Simulation summary

formula; space group; case; functional; volume per atom [Å3/atom]; lab value
Lu3SeSF5; R3m, #160; -; DFT-r2SCAN; 14; -
hexagonal osmium monoboride; -; no spin; DFT-r2SCAN; 10; -
YRu2Si2; I4/mmm, #139; -; DFT-r2SCAN; 17; -
sodium wolframate; Fddd, #70; -; DFT-r2SCAN; 15; Na2WO4 (Fd-3m): volume 13.59 Å³/atom (298 K, diffraction)
Cs2TlScF6; R3, #146; -; DFT-r2SCAN; 21; -
BeGeP2; Pna21, #33; -; DFT-r2SCAN; 17; -
RaMn2Bi2; Pnma, #62; -; DFT-r2SCAN; 32; -
Na2Yb2Bi2F; I4/mmm, #139; -; DFT-r2SCAN; 28; -
Cr(SO4)(OH); Cc, #9; -; DFT-PBE; 11; -
W2Te3Se; Pmn21, #31; -; r2SCAN+rVV10; 25; -
La2PtCuGe6; P4mm, #99; -; DFT-r2SCAN; 20; -
BeAl2Te4; I-4, #82; -; HSEsol; 28; -
LiLu2NbO6; P21/c; -; DFT-r2SCAN; 12; -
Li2Al2SeS3; Pc, #7; -; DFT-r2SCAN; 21; -
YMg3NiSi2; P4/nmm; -; DFT-PBE; 19; -
PbFCl-type CaBrF; P4/nmm; -; DFT-r2SCAN; 21; -
Li5Sn; Cmcm, #63; -; DFT-PBE; 18; -
Co2Sn; Cmcm, #63; -; DFT-r2SCAN; 14; Co2Sn (P63/mmc): volume 12.62 Å³/atom (diffraction)
MgNiSb; I4/mmm, #139; -; r2SCAN+rVV10; 20; -
platinum diantimonide; Pnnm, #58; -; DFT-r2SCAN; 24; PtSb2 (Pa-3): volume 22.28 Å³/atom (diffraction)
Gd2In; P63/mmc, #194; -; DFT-r2SCAN; 29; volume 28.57 Å³/atom (diffraction)
Sm3O4I; Cmcm, #63; -; DFT-PBE; 20; -
SrPd2P2; I4/mmm, #139; -; DFT-r2SCAN; 18; volume 17.48 Å³/atom (diffraction)
LuSiH4Cl3; R-3; -; PBE0; 25; -
chromium(IV) fluoride; C2/c, #15; -; r2SCAN+rVV10; 12; -
KSc2InSe4; P2/m, #10; -; r2SCAN+rVV10; 25; -
cobaltkieserite (CoSO4·H2O); -; -; r2SCAN+U+rVV10; 10; volume 9.86 Å³/atom (diffraction)
SrMg3Pt3Sn2; Cmcm, #63; -; DFT-PBE; 23; -
RaSr2I2Br4; P-3m1, #164; -; vdW-DF3-opt2; 38; -
LuTiFeCo; F-43m, #216; -; DFT-r2SCAN; 15; -
Ca2Cr5O10; P-1; -; r2SCAN+U; 12; -
Ba3TeF4; P4/mmm, #123; -; r2SCANh; 24; -